{"formula": "Lu2 Os1", "sg": "I4/mmm, #139", "xc": "r²SCAN", "atomic volume [Å^3/atom]": 23.1}
{"formula": "Ba1 Co2 Ga3 In6", "sg": "P6/mmm, #191", "xc": "PBEsol", "atomic volume [Å^3/atom]": 20.6}
{"formula": "Ba1 Te2 Th1", "sg": "P6₃/mmc, #194", "xc": "r²SCAN", "atomic volume [Å^3/atom]": 36.3}
{"formula": "MgSe", "sg": "P63/mmc", "xc": "HSE06", "atomic volume [Å^3/atom]": 24.6}
{"formula": "beta-GaSe", "sg": "P6₃/mmc, #194", "xc": "vdW-DF3-opt2", "atomic volume [Å^3/atom]": 24.9, "experimental value": "volume = 24.13 Å³/atom (diffraction)"}
{"formula": "Cd1 N6", "sg": "R3̄m, #166", "xc": "r²SCAN", "atomic volume [Å^3/atom]": 14.1}
{"formula": "Mn1 Rb1 Se2", "sg": "I4̄m2, #119", "xc": "r²SCAN", "atomic volume [Å^3/atom]": 28.4}
{"formula": "Ge1 O4 Zr1", "sg": "P4̄2₁m, #113", "xc": "PBE", "atomic volume [Å^3/atom]": 11.4, "experimental value": "Ge1 O4 Zr1 (I41/a): volume = 10.41 Å³/atom (diffraction)"}
{"formula": "chalcopyrite BeCN₂", "xc": "r²SCAN", "atomic volume [Å^3/atom]": 6.1}
{"formula": "Ra1 Sn3", "sg": "P6₃/mmc, #194", "xc": "r²SCAN", "atomic volume [Å^3/atom]": 34.2}
{"formula": "SrTh2N2H4", "sg": "I4/mmm", "xc": "r²SCAN", "atomic volume [Å^3/atom]": 16.1}
{"formula": "Au1 C1 Hf2", "sg": "P6₃/mmc, #194", "xc": "PBEsol", "atomic volume [Å^3/atom]": 16.0}
{"formula": "Ba1 Li4 Sn4 Te7", "sg": "P3̄m1, #164", "xc": "r²SCAN", "atomic volume [Å^3/atom]": 30.5}
{"formula": "ScIrSn4", "sg": "I4/mcm", "xc": "r²SCAN", "atomic volume [Å^3/atom]": 22.6}
{"formula": "Ba1 C1 N2", "sg": "Pnma, #62", "xc": "r²SCAN+rVV10", "atomic volume [Å^3/atom]": 19.2}
{"formula": "Li3 Mg1 N1", "sg": "P3̄m1, #164", "xc": "r²SCAN", "atomic volume [Å^3/atom]": 15.1}
{"formula": "As1 I5 Nb3 Te1", "sg": "Pm, #6", "xc": "r²SCAN+rVV10", "atomic volume [Å^3/atom]": 34.0}
{"formula": "HTeO2F", "sg": "P212121", "xc": "r²SCAN+D4", "atomic volume [Å^3/atom]": 12.9}
{"formula": "La1 Sn2", "sg": "Cmmm, #65", "xc": "PBEsol", "atomic volume [Å^3/atom]": 27.8}
{"formula": "CaPbTi2O6", "sg": "Pmm2", "xc": "r²SCAN", "atomic volume [Å^3/atom]": 13.0}
{"formula": "Bi1 Nb6 Sn1", "sg": "Pm3̄, #200", "xc": "PBEsol", "atomic volume [Å^3/atom]": 18.4}
{"formula": "Pt1 Si3 Y1", "sg": "I4mm, #107", "xc": "PBEsol", "atomic volume [Å^3/atom]": 17.0}
{"formula": "Li3Be2Si2", "sg": "R-3m", "xc": "r²SCAN", "atomic volume [Å^3/atom]": 13.4}
{"formula": "In10Pb3Te3", "sg": "P4/mmm", "xc": "r²SCAN+rVV10", "atomic volume [Å^3/atom]": 28.9}